Simulation summary

Formula & Space group & System & lab value & Method & Remark & Result \\
\hline
TaTiSi$_2$(010) surface & Immm & t$_{film}$ = 4.5 Å & - & MACE-MPA-0 (machine-learned potential) & - & surface energy 1.18 J/m2 \\
O3-type CrNaS$_2$ & - & neutral sulfur vacancy defect, 28-site supercell & - & r²SCAN & - & net spin moment of the cell 21 μB; largest spin moment on one atom 3.104 μB \\
BiSn$_2$Sr$_4$SbP$_4$ & I4mm & - & - & PET-OMat-S (machine-learned potential) & - & formation energy -0.71 eV/atom \\
PdSe2 & Pa-3 & (001) surface, 12.2 Å film & - & RPBE & - & density of states within about 0.2 eV of the Fermi level 0.454 states/eV per atom \\
HfZrO$_4$(100) surface & I$\bar{4}$m2 & t$_{film}$ = 6.0 Å & - & GGA-PBE & - & mean distance to the nearest neighbour 1.995 Å; distance between the film's outermost nuclei 4.873 Å; shortest distance between two atoms 1.916 Å \\
InGa4As4P & I-4 & - & - & GGA-PBEsol & - & hole mass (harmonic mean over directions) 0.078 m_e; energy of mixing from InGa4As5 and InGa4P5 in the I-4 structure 2.929 meV/atom \\
rocksalt MnO & - & - & volume = 10.98 Å³/atom (diffraction) & GGA-PBE & not the ground state & volume 11.0 Å³/atom \\
stishovite (SiO$_2$) & P4$_2$/mnm & (110) facet, t$_{film}$ = 8.9 Å & bulk SiO2 (P42/mnm): optical gap = 8.75 eV (single crystal, 290 K, optical absorption threshold) & HSE06@PBE & - & computed smallest direct gap 5.595 eV \\
w-AlN(10$\bar{1}$0) surface & - & t$_{film}$ = 8.1 Å & AlN (P63mc): ionisation energy = 9.5 eV (air-exposed epitaxial film, unchanged after sputter and anneal, synchrotron ARUPS) & PBE0@PBE & - & ionization potential 6.96 eV \\
C54 TiSi$_2$(100) surface & - & t$_{film}$ = 6.0 Å & - & GGA-PBE & - & surface energy 2.11 J/m2 \\
PdRuGeSi & P2$_1$ & - & - & PET-MAD-S 1.6 (machine-learned potential) & - & volume 13.9 Å³/atom \\
Zr6CN5 & C2/m & - & - & optB86b-vdW & doubtful: it includes the strain energy of another functional's geometry & formation energy -1.85 eV/atom \\
Al$_2$CoIr & - & thin (110)-oriented layer, thickness ≈ 8 Å & - & GGA-PBE & - & density of states within about 0.2 eV of the Fermi level 0.619 states/eV per atom \\
In2SeS & R3m & sheet, 2 layers & - & PBE+D3(BJ) & - & cleavage energy 0.31 J/m2 \\
Al$_2$In$_2$PAs$_3$(010) surface & Cm & t$_{film}$ = 6.1 Å & - & HSE06@PBE & - & computed smallest direct gap 1.137 eV \\
FeTiSb & - & thin (110)-oriented layer, ca. 8 Å thick, outermost titanium exchanged for scandium & - & GGA-PBEsol & - & mean distance to the nearest neighbour 2.476 Å; height between the outermost atoms 6.215 Å; distance from a replaced site to the nearest atom of the rest of the film 2.547 Å \\
MoWSTe$_3$ & C2/m & - & - & rVV10 & doubtful & electron effective mass 0.59 m_e \\
AlBAs$_2$(11$\bar{2}$0) surface & R3m & t$_{film}$ = 5.5 Å & - & GGA-PBE & - & surface energy 0.51 J/m2 \\
tetragonal InTe & - & lead dopant on an indium site (4-fold site), 1 of 16 replaced & - & HSEsol & doubtful & net spin moment of the cell 1 μB \\
MgSiO$_3$ & C2/m & - & MgSiO3 (bridgmanite (perovskite)): shear modulus = 175 GPa (polycrystal, 298 K, Brillouin scattering); MgSiO3 (phase not stated): Young's modulus = 90 GPa (ceramic) & MACE-MPA-0 (machine-learned potential) & - & shear modulus (Hill average) 57.33 GPa; Young's modulus (Hill average) 154.6 GPa \\
Ge3Si3N8 & R-3m & In substituting for Si, 1 in 6 & - & PET-OMAD-S (machine-learned potential) & - & substitution energy 6.20 eV \\
Ti$_2$Te$_2$P & R$\bar{3}$m & - & - & DFT-LDA & - & formation energy -0.98 eV/atom \\
Ge2SiN4 & Cc & Ga substituting for Ge (site 1 of 2), 1 in 8 & - & GGA-PBEsol & - & lattice constant a 6.734 Å; lattice constant b 9.477 Å; lattice constant c 5.801 Å; mean distance from the doped site to its 4 nearest neighbours 1.889 Å; change in volume per atom 0.836 % \\
BN & P$\bar{6}$m2 & 2D sheet, 1L & BN (hexagonal (h-BN), P63/mmc): smallest direct gap = 6.45 eV (film, doped, 300 K, photocurrent excitation spectroscopy) & GLLB-SC & - & computed smallest direct gap 7.881 eV \\
MoSeTe & P6$_3$mc & 2D sheet, 3-layer slab & - & HSEsol & - & computed smallest direct gap 0.683 eV \\
HfZrSe4 & R-3m & - & - & r²SCAN & - & volume 22.2 Å³/atom \\
VNbTi$_2$O$_8$ & P1 & lead dopant on a titanium site (site 2 of 2), 1 of 6 replaced & - & DFT-LDA & - & computed widest gap near the Fermi level 1.135 eV; computed gap between filled and empty levels 0.000 eV \\
AgSrAs(11$\bar{2}$0) surface & P6$_3$/mmc & t$_{film}$ = 4.4 Å & - & DFT-LDA & - & ionization potential 4.06 eV \\
Bi$_3$SbSe$_2$Te$_4$(010) surface & Cm & t$_{film}$ = 4.3 Å & - & GGA-PBEsol & - & electron affinity 3.56 eV \\
β-quartz GeO$_2$ & - & - & GeO2 (P42/mnm): volume = 9.26 Å³/atom (diffraction) & MACE-MPA-0 (machine-learned potential) & - & volume 16.8 Å³/atom \\
RuNiGe4 & R-3m & neutral Ni vacancy, 24-atom cell & - & GGA-PBE & - & mean outward shift of the defect site's first shell of neighbours -0.002 Å; largest shift of a host atom 0.102 Å \\
MoW$_3$O$_{12}$ & Cm & - & - & PET-OMat-S (machine-learned potential) & - & bulk modulus 178 GPa \\